Simulation summary

| formula | symmetry | case | method | remark | result | expt. |
|---|---|---|---|---|---|---|
| 2H-tungsten disulphide | P6₃/mmc, #194 | phosphorus atom occupying a sulfur lattice site (P_{S}), 1 in 16 | rev-vdW-DF2 | - | unit-cell edge length a 3.183 angstrom; length of lattice vector c 12.20 angstrom; average nearest-neighbor distance at the 3-coordinate dopant site 2.425 angstrom; atomic volume change ΔΩ/Ω_0 -0.749 % | - |
| orthorhombic N₆Nb₅Ta | Pmm2, #25 | neutral tantalum-on-niobium antisite defect (Ta_{Nb}) (site 1 of 3), 24-atom cell, from the pure elements | SevenNet-l3i5 (machine-learned potential) | - | formation energy E_f -0.20 eV | - |
| GaS | P63mc | P substituting for S (site 1 of 4), 1 in 24 | PBE+D3(BJ) | - | unit-cell edge length a 3.609 angstrom; length of lattice vector c 30.35 angstrom; average nearest-neighbor distance at the 3-coordinate dopant site 2.304 angstrom; atomic volume change ΔΩ/Ω_0 -0.561 % | - |
| Cr3Si-type trimolybdenum silicide | - | tungsten atom occupying a molybdenum lattice site (W_{Mo}), 16.7% W | PBEsol | - | unit-cell edge length a 4.870 angstrom; average nearest-neighbor distance at the 14-coordinate dopant site 2.828 angstrom; atomic volume change ΔΩ/Ω_0 0.433 % | - |
| (100) orthorhombic HfNiSi₂ surface | Pmn2₁, #31 | 3.8 Å film | vdW-DF | - | N(E) within ~0.2 eV of E_F 0.399 states/eV per atom | - |
| rhombohedral IrMo | R3̄m, #166 | - | RPBE | - | N(E) within ~0.2 eV of E_F 0.796 states/eV per atom; average band velocity magnitude at E_F 6.363 10⁵ m/s | - |
| cubic VZn₃ | Pm3̄m, #221 | aluminum atom occupying a zinc lattice site (Al_{Zn}), 1 in 24 | r2SCAN+SOC | - | N(E) within ~0.4 eV of E_F 0.459 states/eV per atom | - |
| (010) orthorhombic C₆LiNa₅ surface | Imm2, #44 | 12.1 Å film | WC | - | electron affinity (EA) 1.03 eV | - |
| trigonal C₃NbTaV | P3m1, #156 | zirconium atom occupying a niobium lattice site (Zr_{Nb}), 1 in 4 | rVV10 | doubtful: the cells may differ in a second way, such as a distortion that only some of them made, so their differences needn't come from the stated change | N(E) within ~0.4 eV of E_F 0.375 states/eV per atom | - |
| Mg2InSn | Cmmm | Pb substituting for Mg, 6.25% Pb | PBE | - | unit-cell edge length a 6.677 angstrom; b-axis length 8.719 angstrom; length of lattice vector c 3.345 angstrom; average nearest-neighbor distance at the 12-coordinate dopant site 3.329 angstrom; atomic volume change ΔΩ/Ω_0 1.798 % | - |
| monoclinic Si₄TiV | C2, #5 | zirconium atom occupying a titanium lattice site (Zr_{Ti}), 1 in 6 | rev-vdW-DF2 | - | N(E) within ~0.4 eV of E_F 0.488 states/eV per atom | - |
| (001) tetragonal Fe₂Mn surface | I4/mmm, #139 | 10.6 Å film | PBEsol | doubtful | net spin moment 0.82 μB per atom | - |
| (100) tetragonal BrClTi surface | P4/nmm, #129 | 9.2 Å film | PBE | - | ionization energy 3.64 eV | - |
| cubic perovskite calcium tin oxide | Pm3̄m, #221 | - | WC | - | calculated VBM–CBM gap 1.25 eV | CaSnO3 (Pnma): band gap = 4.4 eV (powder, diffuse reflectance) |
| trigonal ordered InAs₀.₅Sb₀.₅ | P3m1, #156 | neutral indium self-interstitial (Inᵢ), 36-atom cell, from the pure elements | PBE | - | formation energy E_f 1.08 eV | - |
| trigonal AlGa₂P₃ | P3m1, #156 | neutral gallium vacancy defect (Vac_{Ga}) (site 1 of 2), 24-atom cell | rSCAN | - | calculated widest band gap in the vicinity of the Fermi level 1.480 eV; calculated energy gap between occupied and unoccupied states 0.000 eV | - |